Simulation summary

Within DFT (PBEsol), Li2SrNb2O7 (I4/mmm) (-1% biaxial strain in the (001) plane) is found to have a computed bandgap of 1.57 eV.
Experiment gives CrB (Cmcm) a volume of 8.50 Å³/atom (diffraction). Within PET-OMat-S (machine-learned potential), orthorhombic chromium boride (CrB) (#63) is found to have a cell volume per atom of 8.3 Å³/atom.
trigonal aluminum sulfide (AlS) (#164) was studied in r2SCAN+D3(BJ), where its bulk modulus B<sub>0</sub> equals 34 GPa.
Within PBEsol+U, NpBr4 (I41/amd) is found to have a net magnetic moment μ of 0.60 μB per atom.
Hf9Pd11 (I4/m) (on the lattice of Hf9Ni11) was studied in HSE06 hybrid DFT, where its mean density of states in a window of roughly ±0.4 eV centred on E<sub>F</sub> equals 0.485 states/eV per atom.
Within r2SCAN+D3(BJ), orthorhombic C<sub>2</sub>Cl<sub>4</sub>N<sub>3</sub>P (#63) is found to have a cell volume per atom of 19.3 Å³/atom.
orthorhombic FeMo<sub>4</sub>CoAl<sub>6</sub> intermetallic (#38) was studied in DFT (PBEsol), where its crystal density equals 6.484 g/cm^3, its ⟨d<sub>NN</sub>⟩ equals 2.525 angstrom, its unit-cell parameter a equals 6.285 angstrom, its cell parameter along the b axis equals 4.184 angstrom, its cell length c equals 12.87 angstrom and its average distance from the Mo site to the atoms in its nearest-neighbour shell equals 2.786 angstrom.
cubic barium gallium tantalum oxide (Ba<sub>2</sub>GaTaO<sub>6</sub>) (#225) was studied in WC (remark: doubtful), where its hole effective mass m<sub>h</sub>* harmonically averaged over directions equals 1.209 mₑ.